Calculated properties

Crystal	Space group	System	expt.	Theory	Remark	Result
PbSi3C4	P3m1	-	-	GW (G0W0@PBE)	-	calculated band gap 1.31 eV
α-SnSe	Pnma	-	-	rev-vdW-DF2	-	lowest zone-centre optic mode frequency (negative when imaginary) 28.40 cm^-1
Ta2FeMnO8	Cm	-	-	PBE+U	-	total magnetic moment per atom 0.08 μ_B/atom
GaPtMn	F-43m	-	-	r2SCAN	not the ground state; without LO-TO splitting	top zone-centre optical mode 197 cm^-1
Nb4CN3	Pm-3m	-	-	SevenNet-l3i5 (machine-learned potential)	-	K_0 290 GPa
Mn3SnC	R-3m	-	-	MACE-MPA-0 (machine-learned potential)	doubtful	G_Hill 64.44 GPa; VRH-averaged elastic modulus E 158.2 GPa; maximum zone-centre phonon frequency ω_max of the modelled cell 463.6 cm^-1; Poisson's ratio from the Hill-averaged bulk and shear moduli 0.228; longitudinal sound speed in the polycrystalline material 4.807 km/s; shear sound speed (polycrystalline) 2.855 km/s
Mg2RbAsS	I-4m2	-	-	PBE+D3(BJ)+U	-	calculated E_g^dir 1.026 eV
lutetium (Lu)	P63/mmc	-	volume 29.50 Å³/atom (diffraction)	PBEsol	-	mean atomic volume 27.6 Å^3/atom
ZnCu6Mg	P4/mmm	-	-	PET-OMAD-S (machine-learned potential)	-	K_0 118 GPa
PtSi	P63/mmc	-	PtSi (Pnma): volume 14.79 Å³/atom (diffraction)	PET-OMAD-S (machine-learned potential)	-	mean atomic volume 15.7 Å^3/atom
Pt3FePd4	I4/mmm	-	-	PBEsol	doubtful	total DOS at the Fermi energy 1.280 states/eV per atom; spin polarization near E_F -18.92 %
ZnMg3Si4As8	P1	-	-	MACE-MPA-0+D3(BJ) (machine-learned potential)	-	mean atomic volume 23.0 Å^3/atom
NiLi2O2	Immm	-	-	MACE-MPA-0 (machine-learned potential)	doubtful: it relaxed to a cell whose proportions differ from the given one's by over 8%	K_0 66 GPa
germanium monosulfide (GeS)	-	sheet, in the unit cell of GeSe	-	HSE06	-	ionization potential 5.75 eV
Tl8SeS4Te3	Cmm2	-	-	PET-OMat-S (machine-learned potential)	without LO-TO splitting	top zone-centre optical mode 260 cm^-1
SnNbSr2O6	I4/m	-	-	PBE	doubtful: it includes the strain energy of another functional's geometry	E_f -2.44 eV per atom